DFT results

| compound | symmetry | system | theory | remark | result | experiment |
|---|---|---|---|---|---|---|
| MnFeCoIn | F-43m, No. 216 | - | r²SCAN | - | near-Fermi-level density of states (DOS, window half-width ≈ 0.2 eV) 1.025 states/eV per atom; mean magnitude of the group velocity on the Fermi surface 2.630 10⁵ m/s; spin polarization around the Fermi energy -61.41 %; largest atomic spin magnetic moment 3.210 μB | - |
| ReSeTe | - | two-dimensional (2D) nanosheet | PBE | - | near-Fermi-level density of states (DOS, window half-width ≈ 0.2 eV) 0.346 states/eV per atom | - |
| Ta2MoN3 | P-6, No. 174 | keeping the Ta2NbN3 lattice | PBE | - | near-Fermi-level density of states (DOS, window half-width ≈ 0.2 eV) 0.446 states/eV per atom | - |
| HgSnAsBi | R3m, No. 160 | 4 GPa | PBE | - | near-Fermi-level density of states (DOS, window half-width ≈ 0.2 eV) 0.426 states/eV per atom | - |
| Bi2RuFeO6 | R3, No. 146 | - | r²SCAN | - | near-Fermi-level density of states (DOS, window half-width ≈ 0.2 eV) 0.593 states/eV per atom; spin polarization around the Fermi energy 8.61 %; largest atomic spin magnetic moment 3.933 μB | - |
| Hf2TiNbN4 | R3m, No. 160 | - | r²SCAN | - | near-Fermi-level density of states (DOS, window half-width ≈ 0.2 eV) 0.366 states/eV per atom | - |
| NiSi2 | Fm-3m | -2.25% uniaxial strain along [110], other dimensions held | PBEsol | - | near-Fermi-level density of states (DOS, window half-width ≈ 0.2 eV) 0.297 states/eV per atom; mean magnitude of the group velocity on the Fermi surface 6.282 10⁵ m/s; strain energy per atom 5.407 meV atom⁻¹; σ (uniaxial, tension positive) -6.017 GPa | - |
| Ga4C | Pm-3m, No. 221 | - | PBE | - | near-Fermi-level density of states (DOS, window half-width ≈ 0.2 eV) 0.446 states/eV per atom; relative energy vs. the P-43m polymorph 166.2 meV atom⁻¹ | - |
| Co2TlSe2 | I4/mmm | - | PBE | - | near-Fermi-level density of states (DOS, window half-width ≈ 0.2 eV) 0.711 states/eV per atom; spin polarization around the Fermi energy 25.41 %; largest atomic spin magnetic moment 0.792 μB | ordered moment 0.46 μB (for Co, incommensurate helical structure, moments in ab-plane, neutron diffraction) |
| Ta3Sn | Pm-3n, No. 223 | - | r²SCAN | - | near-Fermi-level density of states (DOS, window half-width ≈ 0.2 eV) 1.017 states/eV per atom | - |
| NbZn2 | Fd-3m | - | WC | doubtful | near-Fermi-level density of states (DOS, window half-width ≈ 0.2 eV) 0.367 states/eV per atom | - |
| CuAsTe2 | R-3m | - | PBEsol | - | near-Fermi-level density of states (DOS, window half-width ≈ 0.2 eV) 0.376 states/eV per atom | - |
| Ru2Cl5Br | Amm2 | - | r2SCAN+rVV10 | - | near-Fermi-level density of states (DOS, window half-width ≈ 0.2 eV) 0.684 states/eV per atom | - |
| TaNbAsP | Imm2, No. 44 | under biaxial strain of +1% in the (100) plane | PBE | doubtful: the k-mesh, or the interpolation on it, may be too coarse | near-Fermi-level density of states (DOS, window half-width ≈ 0.2 eV) 0.152 states/eV per atom | - |
| VGeSn | Fdd2 | - | AM05 | - | near-Fermi-level density of states (DOS, window half-width ≈ 0.2 eV) 0.702 states/eV per atom; spin polarization around the Fermi energy 31.05 %; largest atomic spin magnetic moment 0.584 μB | - |
| Li2Ag3In3 | Cm, No. 8 | - | PBEsol | doubtful: the k-mesh, or the interpolation on it, may be too coarse | near-Fermi-level density of states (DOS, window half-width ≈ 0.2 eV) 0.296 states/eV per atom | - |
| fcc nickel | - | 12 GPa | LDA | - | near-Fermi-level density of states (DOS, window half-width ≈ 0.2 eV) 1.609 states/eV per atom; mean magnitude of the group velocity on the Fermi surface 2.919 10⁵ m/s; spin polarization around the Fermi energy -77.67 %; largest atomic spin magnetic moment 0.620 μB; direction-averaged Drude plasma frequency 7.421 eV; (ρλ)_avg over directions 3.716 10⁻¹⁶ Ω m² | Ni (Fm-3m): product of resistivity and mean free path 18.3 10⁻¹⁶ Ω m² (film, 295 K, by Fuchs' model, Fuchs-Sondheimer fit of resistivity against thickness); Ni (Fm-3m) at ambient pressure: ordered moment 0.6 μB (for Ni, reduced to saturation at 0 K), plasma energy 4.88 eV (Drude fit by eye to infrared optical constants) |
| TaWCo6 | P-6m2, No. 187 | [0001] axis strained uniaxially by -3% | LDA | - | near-Fermi-level density of states (DOS, window half-width ≈ 0.2 eV) 0.916 states/eV per atom | - |
| CrSi2-type WAl2 | P6222, No. 180 | - | LDA | - | near-Fermi-level density of states (DOS, window half-width ≈ 0.2 eV) 0.727 states/eV per atom | - |
| rock-salt lanthanum phosphide | Fm-3m, No. 225 | - | r²SCAN | doubtful | near-Fermi-level density of states (DOS, window half-width ≈ 0.2 eV) 0.046 states/eV per atom | - |
| ThZn2 | P6/mmm, No. 191 | keeping the ThNi2 lattice | rVV10 | - | near-Fermi-level density of states (DOS, window half-width ≈ 0.2 eV) 1.074 states/eV per atom | - |
| In3AlP3As | Amm2, No. 38 | 3 GPa | PBE | - | near-Fermi-level density of states (DOS, window half-width ≈ 0.2 eV) 0.490 states/eV per atom | - |
| D03-ordered triiron aluminide | - | - | LDA | - | near-Fermi-level density of states (DOS, window half-width ≈ 0.2 eV) 1.270 states/eV per atom; mean magnitude of the group velocity on the Fermi surface 1.756 10⁵ m/s; spin polarization around the Fermi energy 17.06 %; largest atomic spin magnetic moment 2.137 μB | ordered moment 1.46 μB (D03, for Fe, 298 K, A site, neutron diffraction) |
| MnAu2 | I4/mmm | +0.8% biaxial strain in the (001) plane | PBEsol | - | near-Fermi-level density of states (DOS, window half-width ≈ 0.2 eV) 0.322 states/eV per atom; mean magnitude of the group velocity on the Fermi surface 7.947 10⁵ m/s; spin polarization around the Fermi energy -1.99 %; largest atomic spin magnetic moment 3.702 μB; strain energy per atom 0.886 meV atom⁻¹; mean in-plane normal stress in the tension-positive convention 1.041 GPa | unstrained MnAu2 (I4/mmm): ordered moment 3.5 μB (for Mn) |